Computed values

crystal  space group  expt.  method  computed E_gap [eV]
wurtzite GaSb  P63mc  GaSb (P63mc): band gap 0.84 eV (nanostructure, monochromated valence EELS onset)  PBE0  0.98
zinc-blende SiGe  -  Si0.5Ge0.5 (alloy, amorphous): optical gap 1.43 eV (film, hydrogenated a-Si,Ge:H, about 50 at.% Ge, magnetron sputtered, Tauc plot)  HSEsol  1.06